C₆H₁₄N₈NiO₂ [P2₁/c]; r2SCAN+rVV10 (remark: doubtful); lattice parameter c: 14.79 Å [measured: a = 5.438, b = 6.677, c = 15.437 Å (single crystal, 100 K, single-crystal X-ray diffraction, on the paper's own axes)]
AlAu₂BSe₄ [I4̄]; HSE06 (remark: doubtful); harmonic mean of the directional hole effective masses: 0.683 m₀
antifluorite Mg2Ge [Fm-3m], +2% biaxial strain in the (111) plane; SCAN; E_strained − E_unstrained: 6.326 meV/atom; ⟨σ_∥⟩ (tension positive): 2.426 GPa
NiPt₄Co₅ [Pmmm]; LDA; volume: 12 Å^3/atom
TiSnPtS6 [R3], +2% biaxial strain in the (0001) plane, other dimensions held; HSE06+D3; mean nearest-neighbor separation: 2.413 Å; minimum first-shell distance around Sn: 2.553 Å; maximum first-shell Sn–neighbour separation r_max: 2.569 Å
Mg₂PbSnSe₂Te₂ [P3m1]; r2SCAN; volume: 32 Å^3/atom
WZnSe₄ [P2/c]; PET-OMAD-S (machine-learned potential); volume: 22 Å^3/atom
N [C222₁], at 0.5 GPa; HSE06+D3 (remark: doubtful: two programs disagree under rev-vdW-DF2); unit-cell parameter a: 3.971 Å; lattice parameter c: 6.440 Å; dilatation ΔV/V: -8.491 %